First-principles data

Calculations on ScAl4Sb5 in I-4 with r²SCAN yield a static dielectric constant ε_0 of 12.0.
Calculations on MgIn2SnO6 in R3, #146 with GGA-PBEsol yield a static dielectric constant ε_0 of 12.0.
With GGA-PBEsol, we obtain for LiRbTe in F-43m, #216 a static dielectric constant ε_0 of 12.5.
With r²SCAN, we obtain for BaCaAg2Te2F2 in P4mm, #99 (external pressure of 1 GPa) a static dielectric constant ε_0 of 14.8.
With GGA-PBEsol, we obtain for MgZnSeTe in Cc, #9 a static dielectric constant ε_0 of 9.3.
Calculations on CsRhTe2 in R-3m, #166 with GGA-PBEsol (remark: doubtful) yield a static dielectric constant ε_0 of 20.1.
With r²SCAN, we obtain for BaMgSbH in P3m1 a static dielectric constant ε_0 of 14.4.
With r2SCAN+D3(BJ), we obtain for ScAl3N4 in R3m, #160 a static dielectric constant ε_0 of 9.4. In the lab, Sc0.25Al0.75N (alloy, wurtzite, P63mc) shows a static permittivity of 22 (film, along c, 300 K, capacitance-voltage).
Calculations on SnZn3Se2STe in Cm, #8 with GGA-PBEsol yield a static dielectric constant ε_0 of 15.8.
With GGA-PBEsol, we obtain for rhombohedral beta-CuCNS (-1% [11-20] uniaxial strain) a static dielectric constant ε_0 of 5.7.
Calculations on NaKTe in F-43m, #216 with GGA-PBEsol yield a static dielectric constant ε_0 of 7.4.
With GGA-PBEsol, we obtain for Be2CuGaS4 in I-42m a static dielectric constant ε_0 of 9.0.
With r²SCAN, we obtain for hexagonal germanium dioxide (+4.5% shear, axes [1-100] and [11-20]) a static dielectric constant ε_0 of 5.9. When unstrained GeO2 (phase not stated) is measured, the static permittivity is 7.44 (in the basal plane, 298 K, infrared).
Calculations on SrLa2SnO6 in R3, #146 (lattice parameters set to CaLa2SnO6 values) with r²SCAN yield a static dielectric constant ε_0 of 19.2.
Calculations on CsCdClBr2 in P2_1/m, #11 with GGA-PBEsol yield a static dielectric constant ε_0 of 8.3.
Calculations on SrYAgSeTe2 in Cmcm, #63 with GGA-PBEsol (remark: doubtful) yield a static dielectric constant ε_0 of 18.1.
With SG4, we obtain for SrNiSeO6 in P312, #149 (external pressure of 2 GPa) (remark: doubtful) a static dielectric constant ε_0 of 11.0.
Calculations on CuAgB2S2Se2 in C2 with GGA-PBEsol yield a static dielectric constant ε_0 of 10.8.
With GGA-PBEsol, we obtain for RbPt2Se3 in R-3m, #166 (remark: doubtful) a static dielectric constant ε_0 of 12.2.
With r²SCAN, we obtain for hexagonal lithium peroxide in P6_3/mmc, #194 a static dielectric constant ε_0 of 8.6.
With GGA-PBEsol, we obtain for Mg2GeSiP4 in I-4, #82 (remark: doubtful) a static dielectric constant ε_0 of 11.8.
Calculations on AgZnAsO4 in I-4, #82 (+0.75% isotropic strain within the (001) plane) with r²SCAN yield a static dielectric constant ε_0 of 7.9.
Calculations on BaGeAs2O8 in C2/m with r2SCAN+D3(BJ)-ATM yield a static dielectric constant ε_0 of 9.8.
With r²SCAN, we obtain for Au2Al2Se3S in P1, #1 a static dielectric constant ε_0 of 12.6.
Calculations on BAl2N3 in Imm2, #44 with GGA-PBEsol yield a static dielectric constant ε_0 of 10.7.
With r²SCAN, we obtain for Ag2TlBiCl6 in R3 a static dielectric constant ε_0 of 13.5.
With GGA-PBEsol, we obtain for Pb2O3 (lead sesquioxide) in P2_1/c, #14 (external pressure of 8 GPa) (remark: doubtful) a static dielectric constant ε_0 of 29.0. Measurements on Pb2O3 (P21/c) at ambient pressure find a static permittivity of 15 (powder, 300 K, dielectric measurement).
Calculations on InMoO4F in C2/m, #12 (external pressure of 3 GPa) with GGA-PBEsol yield a static dielectric constant ε_0 of 7.2.
With r²SCAN, we obtain for CsBeBrCl2 in Cc, #9 (+2.4% strain along the [100] axis, no transverse cell relaxation) a static dielectric constant ε_0 of 5.2.
Calculations on Sr4Se3S in Pm-3m, #221 with GGA-PBEsol yield a static dielectric constant ε_0 of 11.9.
Calculations on KNaTiF6 in P312 (+3% biaxial strain in the (10-10) plane) with r²SCAN yield a static dielectric constant ε_0 of 5.6.
With GGA-PBEsol, we obtain for Na2CdSnS4 in I-4, #82 (+3.38% shear, axes [110] and [001]) a static dielectric constant ε_0 of 7.9.